r2SCAN+rVV10 gives tetragonal manganese mononitride (+3% [110] uniaxial strain) a magnetic moment of 0.00 μB/atom.
r²SCAN predicts that trimanganese silicide (space group Pm3̄n) (remark: doubtful: the run may have ended in a false, metastable or unconverged electronic or spin state) has a density of electronic states g(E) within roughly 0.2 eV on either side of the Fermi level of 0.724 states/eV per atom, a spin polarisation in the vicinity of the Fermi level of 46.40 %, a Voigt–Reuss–Hill shear modulus of 68.28 GPa, an aggregate Young's modulus Y (VRH) of 189.9 GPa, a stiffness matrix element C11 of 379.8 GPa and a stiffness matrix element C12 of 245.0 GPa.
MACE-MPA-0 (machine-learned potential) predicts that In2AlAs2Sb (space group P3m1) has a Voigt–Reuss–Hill shear modulus of 20.35 GPa, an aggregate Young's modulus Y (VRH) of 53.61 GPa, a stiffness matrix element C11 of 80.13 GPa, a stiffness matrix element C12 of 33.98 GPa, a stiffness matrix element C13 of 30.22 GPa and a stiffness matrix element C33 of 90.27 GPa.
PET-OMAD-S (machine-learned potential) predicts that CaRuGa₂ (space group P4/mmm) has a V/N of 17.3 Å^3/atom.
r²SCAN gives Mg3Cd5S5Te3 (space group P3m1) (on the lattice of Mg3Zn5S5Te3) (remark: doubtful: the gap is so narrow that the bands may be crossed or inverted) a computed VBM–CBM gap of 0.09 eV.
r²SCAN predicts that HgZnSSe (space group R3m) has an a-axis length of 4.095 Å, a c of 20.11 Å, a density of 6.429 g/cm3 and a mean nearest-neighbour distance of 2.418 Å.
PBEsol gives BaAlInSe₂Te₂ (space group Ama2) a formation energy from the elements of -0.96 eV per atom.
optB88-vdW gives BaAg2Sn2 (space group I4/mmm) (-1.5% biaxial strain in the (100) plane) a density of electronic states g(E) within roughly 0.2 eV on either side of the Fermi level of 0.383 states/eV per atom, a ΔE vs. the undeformed cell of 3.715 meV/atom and a direction-averaged in-plane stress σip (positive for tension) of -1.445 GPa.
PBEsol+DMFT predicts that γ′-TiCo₃ ((111) plane strained biaxially by -2.4%) has a largest screened d-shell local moment in the paramagnetic phase of 0.323 μ_B, a largest instantaneous d-shell moment m_inst of 1.617 μ_B and a quasiparticle mass renormalisation of 1.620.
r²SCAN predicts that CoPd₃ (space group P4/mmm) ((001) plane strained biaxially by -2%) has a density of electronic states g(E) within roughly 0.2 eV on either side of the Fermi level of 0.906 states/eV per atom, a mean Fermi velocity ⟨vF⟩ of 4.159 10⁵ m/s, a spin polarisation in the vicinity of the Fermi level of -56.84 %, a maximum atom-resolved spin moment of 2.213 μ_B, a ΔE vs. the undeformed cell of 7.763 meV/atom and a direction-averaged in-plane stress σip (positive for tension) of -4.708 GPa. In the lab, unstrained CoPd3 (alloy, Fm-3m) shows an ordered moment of 2 μB (for Co, neutron diffuse scattering).
PBEsol predicts that Hg2Zn4S3Se3 (space group P3m1) (+2% uniaxial strain along [0001], other dimensions held) has a softest optical mode frequency at q = 0 (negative if unstable) of 22.99 cm^-1.
BEEF-vdW gives HfZr3Ta4N4 (space group I4mm) a formation energy from the elements of -1.08 eV per atom.
PBEsol predicts that NbRu₂Ga (space group Fm3̄m) (using the VRu₂Ga cell parameters) has a softest optical mode frequency at q = 0 (negative if unstable) of 231.3 cm^-1.
PET-OMat-S (machine-learned potential) predicts that FePbF₆ (space group Fm3̄m) has a softest optical mode frequency at q = 0 (negative if unstable) of -27.10 cm^-1.
optPBE-vdW gives In₂SnTe₅ (space group P1) (remark: doubtful: the k-points may have missed a band edge, or a crossing of bands) a computed VBM–CBM gap of 0.57 eV.
PBEsol gives Li₂TlGaS₄ (space group I4̄) (using the Li₂TlGaSe₄ cell parameters) (remark: without LO-TO splitting) an ω_max(Γ) of 291 cm^-1.